{"formula": "HfTiPd2W2 intermetallic", "sg": "Imm2", "xc": "HSE12s", "cell volume per atom [Å3/atom]": 16.9}
{"formula": "lithium indium selenide LiInSe2", "sg": "R-3m", "xc": "r²SCAN", "cell volume per atom [Å3/atom]": 21.6}
{"formula": "MgYNi2Ga2", "sg": "P-3m1", "xc": "vdW-DF3-opt2", "cell volume per atom [Å3/atom]": 16.4}
{"formula": "zinc blende GaN", "sg": "F-43m", "case": "(110)-plane biaxial strain: -3%", "xc": "PET-MAD-S 1.6 (machine-learned potential)", "cell volume per atom [Å3/atom]": 10.9, "expt.": "unstrained GaN (P63mc): volume 11.52 Å³/atom (diffraction)"}